| Formula | Space group | System | Theory | Remark | CBM effective mass [m₀] | observed |
|---|---|---|---|---|---|---|
| α-PbO2-type TiO2 | - | uniaxial strain ε = -1% along [010] | r2SCAN | doubtful | 2.00 | unstrained TiO2 (anatase, I41/amd): electron mass 1 m_e (smallest effective mass, slightly oxygen-deficient) |
| YSeH | P-6m2 | (0001) in-plane biaxial strain of +1% | revPBE | - | 0.28 | - |
| Rb4Si2GeCS2 | Cm | +0.8% uniaxial strain along [100] | PBE+D3 | - | 0.26 | - |
| Bi2Sb4Se6Te3 | - | sheet, +1.2% biaxial strain in its plane | GLLB-SC | - | 0.12 | - |
| ordered Cd0.75Zn0.25S | Pm | (001) in-plane biaxial strain of -1% | PBE | - | 0.14 | - |
| barium lanthanum tantalum oxide (Ba2LaTaO6) | R-3 | (0001) in-plane biaxial strain of +1% | PBE | - | 0.79 | - |
| CuAlCl4 | P2/m | - | LDA | - | 0.43 | - |
| cadmium aluminum gallium telluride (CdAlGaTe4) | I-4 | - | PBE | doubtful | 0.15 | - |
| lanthanum bismuth indium oxide (LaBiIn2O6) | P-3m1 | (0001) in-plane biaxial strain of -2.4% | PBEsol | - | 0.50 | - |
| defect chalcopyrite CdGa2Se4 | I-4 | - | r2SCAN | - | 0.17 | electron mass 0.14 m_e (single crystal, 13 K, analysis of measured exciton spectra) |
| SnGe3SSe3 | Pm | +3% uniaxial strain along [001] | GLLB-SC | - | 0.27 | - |
| cubic perovskite CsPbBr3 | - | uniaxial strain ε = +1.6% along [111] | PBEsol | doubtful: the result may have an error that comes from the set-up or the analysis | 0.19 | - |
| Pb2Cd3S4Se | Imm2 | fixed Pb2Zn3S4Se cell | PBEsol | - | 1.09 | - |
| PbGe2Te3 | P-3m1 | - | PBE | - | 0.10 | - |
| sodium palladium carbide (Na2PdC2) | P-3m1 | (0001) in-plane biaxial strain of +2% | PBEsol | - | 0.21 | - |
| BiPF10 | P-1 | +2% biaxial strain in the (010) plane | PBE+D3(BJ) | - | 1.87 | - |
| Lu2CH2 | I-4m2 | - | r2SCAN | - | 1.49 | - |
| Li16Ta2As8O | R-3 | - | WC | - | 0.47 | - |
| cadmium zinc telluride (CdZn2Te3) | P3m1 | - | r2SCAN | - | 0.10 | - |
| RbYOS | Pmm2 | - | PBEsol | - | 0.45 | - |
| SnGe2S3 | P3m1 | - | PBEsol | doubtful: the gap is so narrow that the bands may be inverted | 0.09 | - |
| ordered In0.5Ga0.5S | P-6m2 | - | PBEsol+D3 | - | 0.15 | - |
| SiO2 | I4/mmm | - | GLLB-SC | - | 0.63 | SiO2 (amorphous): electron mass 0.5 m_e (film, tunnelling effective mass, thermally grown thin oxide, Fowler-Nordheim tunnelling) |
| h-BN | P63/mmc | (0001) in-plane biaxial strain of +1.5% | GFN1-xTB (tight binding) | - | 0.72 | - |
| tin oxide (SnO) | - | sheet, uniaxially strained by -3% along a shortest lattice vector | LDA (VWN) | - | 0.96 | - |
| indium gallium aluminum nitride (InGaAl2N4) | Cm | (001) in-plane biaxial strain of +1% | PBE | - | 0.18 | - |
| GeBi3SbS7 | P3m1 | - | r2SCAN | - | 0.26 | - |
| CsScF4 | I-4m2 | - | SCAN | - | 2.83 | - |
| Al6PAs5 | Pm | - | rSCAN | - | 0.31 | - |
| Al3InN4 | Pm-3m | - | PBE | - | 0.35 | - |
| tin lead hafnium oxide (SnPbHf2O6) | Amm2 | - | vdW-DF | - | 0.37 | - |
| Na2CO3 | C2/m | - | r2SCAN | - | 0.61 | - |